{"formula": "LiZnP", "case": "(110) thin film, approx. thickness 8 Å, Hg instead of the outermost Li", "xc": "PBEsol+D3(BJ)", "work function Φ [eV]": 4.91}
{"formula": "orthorhombic ThTiB4", "sg": "Cmmm", "xc": "r²SCAN+SOC", "average DOS within approximately ±0.4 eV of the Fermi level [states/eV per atom]": 0.298}
{"formula": "monoclinic Hf2ZrTiO8", "sg": "Pm", "case": "neutral Ti_{i} defect, 24-atom supercell, elemental reference states", "xc": "MACE-MPA-0+D3(BJ) (machine-learned potential)", "E_form [eV]": 2.30}
{"formula": "FeMoSi2", "sg": "P21", "case": "(001) surface, 9.4 Å film", "xc": "DFT-PBE", "total magnetic moment per atom [Bohr magnetons per atom]": 0.40}
{"formula": "monoclinic Sc3InSi4O14", "sg": "C2", "xc": "DFT-PBE", "remark": "doubtful: it includes the strain energy of another functional's geometry", "enthalpy of mixing ΔH_mix from the C2/m end members In2Si2O7 and Sc2Si2O7 [meV/atom]": 2.620}
{"formula": "Ru4Rh", "sg": "P63/mmc", "case": "Pt substituting for Rh, 25% Pt", "xc": "DFT-PBE", "average DOS within approximately ±0.4 eV of the Fermi level [states/eV per atom]": 0.981}
{"formula": "monoclinic CuAu2 (001) surface", "sg": "C2/c", "case": "9.1-Å-thick slab", "xc": "DFT-PBEsol", "mean nearest-neighbour distance [Å]": 2.695, "film thickness t from the outermost nuclear positions [Å]": 6.915, "shortest interatomic distance [Å]": 2.671}
{"formula": "monoclinic Ga2GeSiO7", "sg": "Cm", "xc": "PET-OMAD-S (machine-learned potential)", "average volume per atom [Å3/atom]": 11.0}
{"formula": "WTiTe3Se", "case": "2D sheet", "xc": "DFT-PBE", "remark": "doubtful", "work function Φ [eV]": 5.12}
{"formula": "monoclinic Al2Cu", "sg": "C2/m", "xc": "DFT-PBE", "average DOS within approximately ±0.2 eV of the Fermi level [states/eV per atom]": 0.298}
{"formula": "rhombohedral Ga3AlP2As2", "sg": "R3m", "case": "neutral As_{P} defect (site 2 of 2), calculated in a cell of 32 atoms", "xc": "HSE06@PBE", "computed maximum gap around the Fermi energy [eV]": 1.939, "computed gap between the highest occupied and lowest unoccupied levels [eV]": 1.939}
{"formula": "monoclinic Hf3CN2", "sg": "P21/m", "case": "neutral C_{i} defect, 24-atom supercell, elemental reference states", "xc": "LAK", "remark": "doubtful: it includes the strain energy of another functional's geometry", "E_form [eV]": 4.55}
{"formula": "Y", "case": "(0001) thin film, ~11 Å thick", "xc": "DFT-PBE", "computed energy gap [eV]": 0.00}
{"formula": "orthorhombic AgAuF4", "sg": "Fmmm", "case": "K_{Ag} defect, on 1 of 4 sublattice sites", "xc": "HSE06@PBE", "remark": "doubtful", "computed maximum gap around the Fermi energy [eV]": 3.210}
{"formula": "rhombohedral ordered Ta0.5Nb0.5C (11-20) surface", "sg": "R-3m", "case": "9.4-Å-thick slab", "xc": "DFT-PBE", "work function Φ [eV]": 3.94}
{"formula": "trigonal WSSe", "sg": "P-3m1", "case": "2D sheet, 1L nanosheet", "xc": "vdW-DF-cx", "remark": "doubtful", "CBM depth below vacuum [eV]": 4.09}
{"formula": "trigonal Zn3HgS2Te2", "sg": "P3m1", "xc": "SevenNet-0 (machine-learned potential)", "remark": "doubtful: the cell and its end members may not have kept one structure", "enthalpy of mixing ΔH_mix from the P3m1 end members Zn2STe and Hg2STe [meV/atom]": 6.654}
{"formula": "paratellurite (TeO2)", "xc": "DFT-HSE06", "computed minimum direct energy gap [eV]": 4.258, "observed": "smallest direct gap 3.79 eV (alpha-TeO2 (paratellurite), powder, diffuse reflectance spectroscopy)"}
{"formula": "cubic ordered Sn0.625Si0.375", "sg": "P-43m", "xc": "DFT-PBE", "average volume per atom [Å3/atom]": 30.0}
{"formula": "tetragonal ordered Ga0.5Al0.5N (110) surface", "sg": "P4/mmm", "case": "18.6-Å-thick slab", "xc": "PBE0@PBE", "computed energy gap [eV]": 2.70}
{"formula": "orthorhombic Ag4In7Bi", "sg": "Amm2", "case": "Cd_{In} defect (site 2 of 5), Cd doping level: 3.57%", "xc": "DFT-PBE", "remark": "doubtful", "average DOS within approximately ±0.4 eV of the Fermi level [states/eV per atom]": 0.378}
{"formula": "NaGeN", "sg": "P63mc", "case": "(11-20) surface, 6.2 Å film", "xc": "PET-OMat-S (machine-learned potential)", "surface energy σ [J/m²]": 0.70}
{"formula": "PdSe2", "sg": "Pa-3", "xc": "SCAN", "average DOS within approximately ±0.4 eV of the Fermi level [states/eV per atom]": 0.549}
{"formula": "cubic TlAs (110) surface", "sg": "F-43m", "case": "9.0-Å-thick slab", "xc": "DFT-r2SCAN", "remark": "doubtful: it includes the strain energy of another functional's geometry", "surface energy σ [J/m²]": 0.36}
{"formula": "MgZnSi2N4", "sg": "P21", "case": "neutral Si-on-N antisite (site 2 of 4), 32-atom cell, from the pure elements", "xc": "DFT-PBE", "E_form [eV]": 6.06}
{"formula": "tetradymite-type Sb2SeTe2", "case": "2D sheet, number of layers: 3", "xc": "PBE+D3(BJ)", "CBM depth below vacuum [eV]": 4.37}
{"formula": "orthorhombic NbNi3 (100) surface", "sg": "Pmmn", "case": "4.2-Å-thick slab", "xc": "DFT-PBEsol", "work function Φ [eV]": 4.90}
{"formula": "β-Ge3N4", "sg": "P63/m", "case": "(0001) surface, 4.6 Å film", "xc": "DFT-PBEsol", "IP [eV]": 6.14}
{"formula": "hexagonal TaGe2 (0001) surface", "sg": "P6222", "case": "13.5-Å-thick slab", "xc": "DFT-PBE", "remark": "doubtful: it includes the strain energy of another functional's geometry", "surface energy σ [J/m²]": 1.66}
{"formula": "orthorhombic W2MoGe2Si4", "sg": "Fmm2", "case": "neutral V_{Ge} defect, 27-atom supercell, elemental reference states", "xc": "DFT-PBEsol", "E_form [eV]": 1.93}
{"formula": "rhombohedral Pb4SnS2Te3 (11-20) surface", "sg": "R-3m", "case": "6.6-Å-thick slab", "xc": "DFT-r2SCAN", "surface energy σ [J/m²]": 0.45}
{"formula": "orthorhombic ordered In0.5Ga0.5N (010) surface", "sg": "Pmc21", "case": "11.8-Å-thick slab", "xc": "DFT-PBE", "IP [eV]": 5.08}